Simulation summary

At the B3PW91 level, a neutral selenium antisite on the sulfur site (site 2 of 3) in Zn7S6Se (space group Imm2) (supercell of 28 atoms) shows a calculated widest gap near the Fermi level of 3.349 eV and a calculated gap between filled and empty levels of 3.349 eV.
According to r2SCAN+D4, a zinc-for-silver substitution in K2AgSb (space group Cmcm) (sublattice concentration 1/8) has a calculated widest gap near the Fermi level of 1.302 eV and a calculated gap between filled and empty levels of 0.000 eV.
According to LDA, a neutral missing zinc atom (site 1 of 2) in Mg3Zn4O7 (space group C2/m) (supercell of 42 atoms) (remark: doubtful: the moment doesn't fit the electron count, so bands are partly filled on this k-mesh) has a calculated widest gap near the Fermi level of 2.241 eV and a calculated gap between filled and empty levels of 0.000 eV.
According to r2SCAN50, Fr2CdTe2 (space group Ibam) has a calculated widest gap near the Fermi level of 4.482 eV and a calculated gap between filled and empty levels of 4.482 eV.
At the HSE06 level, N substituting for O (4-fold site) in KAgCO3 (space group Ibca) (1 in 12) shows a calculated widest gap near the Fermi level of 2.425 eV, a calculated gap between filled and empty levels of 2.425 eV, a net spin moment of the cell of 1 μB and a largest spin moment on one atom of 0.438 μB.
According to HSE06, a tin-for-sulfur substitution in stannite-type Cu2ZnGeS4 (Sn doping level: 25%) has a calculated widest gap near the Fermi level of 0.231 eV and a calculated gap between filled and empty levels of 0.231 eV. In the lab, undoped Cu2ZnGeS4 (stannite, I-42m) shows a band gap of 2.25 eV (300 K, direct).
According to r2SCAN, a selenium-for-arsenic substitution (site 2 of 4) in BaIn2As2 (space group P2/m) (Se doping level: 6.25%) has a calculated widest gap near the Fermi level of 0.325 eV and a calculated gap between filled and empty levels of 0.000 eV.
According to HSE06, MgB4 (space group Pnma) has a calculated widest gap near the Fermi level of 0.697 eV and a calculated gap between filled and empty levels of 0.697 eV.
According to DD-RSH-CAM, zinc-blende BeSe (space group F-43m) has a calculated widest gap near the Fermi level of 3.924 eV and a calculated gap between filled and empty levels of 3.924 eV. As measured, BeSe (F-43m) has a band gap of 4.3 eV (adamantine, 300 K).
According to HSEsol, a neutral O vacancy (4-fold site) in Li2SiO3 (space group Cmc21) (36-atom cell) has a calculated widest gap near the Fermi level of 5.207 eV and a calculated gap between filled and empty levels of 5.207 eV.
According to HISS, a neutral native sulfur interstitial in ordered SnS1.2Se0.8 (space group P-3m1) (supercell of 45 atoms) has a calculated widest gap near the Fermi level of 1.202 eV and a calculated gap between filled and empty levels of 1.202 eV. As measured, undoped SnS1.2Se0.8 (alloy, P-3m1) has an optical gap of 1.71 eV (300 K, piezoreflectance).
According to r2SCAN+rVV10, a cobalt-for-iron substitution in LiSr2Fe2N3 (space group C2/c) (sublattice concentration 1/8) has a calculated widest gap near the Fermi level of 0.807 eV and a calculated gap between filled and empty levels of 0.807 eV.
At the HSE06 level, Rb3NaMo2O8 (space group P-3m1) shows a calculated widest gap near the Fermi level of 6.106 eV and a calculated gap between filled and empty levels of 6.106 eV. When it is measured, the optical gap is 4.84 eV (UV-vis-NIR diffuse reflectance edge).
At the HSE06 level, a neutral Br interstitial in KAs4O6Br (space group P6/mmm) (36-atom cell) shows a calculated widest gap near the Fermi level of 2.604 eV, a calculated gap between filled and empty levels of 1.524 eV, a net spin moment of the cell of 1 μB and a largest spin moment on one atom of 0.395 μB.
At the HSE06 level, a neutral missing hydrogen atom (site 1 of 2) in hilgardite-1A (Ca2H2B5O10Cl) (supercell of 40 atoms) shows a calculated widest gap near the Fermi level of 4.640 eV, a calculated gap between filled and empty levels of 2.262 eV, a net spin moment of the cell of 1 μB and a largest spin moment on one atom of 0.541 μB.
At the HSE06@PBE level, a neutral missing oxygen atom in CdSb2O6 (space group P-31m) (supercell of 27 atoms) shows a calculated widest gap near the Fermi level of 2.205 eV and a calculated gap between filled and empty levels of 2.205 eV. Experimentally, undoped CdSb2O6 (P-31m) has a band gap of 3.48 eV (powder, diffuse reflectance).